PBE gives Pt3IrSi4 in Pm (-3% biaxial strain in the (001) plane) a V/N of 14.6 A^3/atom. PBEsol gives W3SeO12 in Pmmm a V/N of 13.0 A^3/atom. PET-OMAD-S (machine-learned potential) predicts that FePdSi4 in R-3m has a V/N of 14.0 A^3/atom. In the lab, unstrained Bi2Te3 (R-3m) shows a volume of 33.95 Å³/atom (diffraction). LDA gives Bi2Te3 in R-3m ((0001) biaxial strain, ε = +1.5%) a V/N of 33.6 A^3/atom. SevenNet-0 (machine-learned potential) gives Na2AgCuO4 in Amm2 ((100) biaxial strain, ε = +1.5%) a V/N of 15.3 A^3/atom. r2SCAN predicts that HfZrGe2O8 in I-4 has a V/N of 10.4 A^3/atom. CHGNet 0.3.0 (machine-learned potential) gives PbWO5 in I4mm a V/N of 20.3 A^3/atom. PBEsol gives Mo2CrN3 in R32 a V/N of 9.2 A^3/atom. Experiment gives FeCr2S4 (Fd-3m) at ambient pressure a volume of 17.83 Å³/atom (diffraction). PBE predicts that spinel FeCr2S4 in Fd-3m (at 2.5 GPa) has a V/N of 16.8 A^3/atom. MACE-MPA-0 (machine-learned potential) gives SrLaFe2O6 in P4/mmm a V/N of 12.2 A^3/atom. PET-OMAD-S (machine-learned potential) predicts that Au3NbSe4 in P-43m has a V/N of 27.5 A^3/atom. PBE gives Ti2SiN in R-3m (+0.75% biaxial strain in the (11-20) plane) a V/N of 12.7 A^3/atom. PBE gives W6MoN7 in Cm a V/N of 10.3 A^3/atom. PBEsol predicts that TaNb2C3 in P-6m2 ((0001) biaxial strain, ε = +2.4%) has a V/N of 13.4 A^3/atom. In experiments on InSb (F-43m), the volume is 33.85 Å³/atom (diffraction). r2SCAN gives wurtzite InSb in P63mc a V/N of 35.2 A^3/atom. In the lab, Rb2PbO3 (Cmc21) shows a volume of 20.34 Å³/atom (diffraction). r2SCAN gives Rb2PbO3 in Cmcm a V/N of 20.4 A^3/atom.